Simulation summary

formula & symmetry & case & method & calculated band gap [eV] & observed \\
\hline
Ruddlesden-Popper SnSr$_2$O$_4$ & I4/mmm & - & LDA (VWN) & 2.73 & SnSr2O4 (Cmce): optical gap = 4.6 eV (roughly, at an unstated temperature, by optical absorption) \\
HfZr3O8 & P-4m2 & - & HSE06 & 5.82 & - \\
WSnO$_5$ & Amm2 & +1% isotropic strain within the (010) plane & PBEsol & 0.00 & - \\
CdMg$_3$F$_8$ & Cmmm & +4.5% strain along [100], no Poisson relaxation & PBEsol & 4.66 & - \\
ZrMg$_2$O$_4$ & Imma & - & PBEsol & 3.91 & - \\
MgCd3S2Te2 & P3m1 & on the lattice of MgZn3S2Te2 & PBE0 & 1.95 & - \\
BaSi & Cmcm & +3% biaxial strain in the (001) plane, other dimensions held & PBE & 0.00 & - \\
NiPtRu$_2$ & Pmmm & - & r2SCAN & 0.00 & - \\
BaLiAs & P-6m2 & +2.4% isotropic strain within the (0001) plane & GW (G0W0 from PBEsol) & 0.99 & - \\
SnSi$_3$ & R3m & +3% strain along [0001], no Poisson relaxation & PBEsol & 0.00 & - \\
ZrMoO5 & Pm & - & PBE0@PBE & 3.00 & - \\
Ga$_6$Zr$_2$C & Fm-3m & in the unit cell of Ti$_2$Ga$_6$C & LDA & 0.00 & - \\
2H-WS$_2$ & - & -2.25% strain along [11-20], no Poisson relaxation & GW (G0W0 from PBE) & 1.50 & unstrained WS2 (P63/mmc): band gap = 1.4 eV (bulk, indirect) \\
SnGeO4 & Pmn21 & +3% uniaxial strain along [100] & PBEsol & 0.78 & - \\
Al$_2$Y$_3$InN$_6$ & P3m1 & - & HSE06@PBE & 2.08 & - \\
tetragonal LaOF & P4/nmm & -3.6% uniaxial strain along [110], other dimensions held & PBEsol & 4.53 & - \\
PbCsCl$_3$ & R3m & -0.5% isotropic strain within the (0001) plane & HSE06@PBE & 2.46 & - \\
Bi$_2$As$_4$SeTe$_8$ & Cm & - & LDA & 0.32 & - \\
B$_3$PSb$_2$ & P3m1 & - & GW (G0W0 from PBE) & 0.90 & - \\
ZrGeSi2O8 & C2/m & +0.8% biaxial strain in the (001) plane & r2SCAN & 3.56 & - \\
In$_5$RhCe & P4/mmm & -3.6% isotropic strain within the (001) plane & PBE & 0.00 & unstrained In5RhCe (P4/mmm): band gap = 0 eV (a metal, no gap) \\
WSeTe & - & 2D form, uniaxial strain of +1% in the sheet plane, transverse to the shortest primitive vector & HSE06 & 1.92 & - \\
Tl2SbBi & P-4m2 & on the lattice of In2SbBi & PBEsol & 0.00 & - \\
GaInPAs & R3m & - & PBE+D3(BJ) & 0.18 & - \\